First-principles data

1. CoNi$_{2}$Si$_{6}$ (space group Immm), (001)-plane biaxial strain: +1.5%: GFN1-xTB (tight binding) volume 15 Å³ per atom
2. Ba2HfRuO6 (space group Fm-3m), -0.75% uniaxial strain along [001]: MACE-MPA-0 (machine-learned potential) volume 14 Å³ per atom
3. 1T-hafnium(IV) sulfide: PET-OMAD-S+D3(BJ) (machine-learned potential) volume 20 Å³ per atom
4. ordered MgS$_{0.25}$Se$_{0.75}$ (space group R3m): PBEsol volume 25 Å³ per atom
5. LiCaPbNbO$_{6}$ (space group F$\bar{4}$3m): PBEsol volume 13 Å³ per atom
6. rutile-type tungsten(IV) oxide: PBE volume 11 Å³ per atom; vs lab value: WO2 (P21/c): volume 11.09 Å³/atom (diffraction)
7. Li$_{2}$AuSn (space group F$\bar{4}$3m), (111)-plane biaxial strain: -1.2%: PBEsol volume 16 Å³ per atom; vs lab value: unstrained Li2AuSn (F-43m): volume 16.68 Å³/atom (diffraction)
8. LiTi$_{3}$Se$_{6}$ (space group P$\bar{3}$m1), (0001)-plane biaxial strain: -1.2%: PBE+D3(BJ) volume 19 Å³ per atom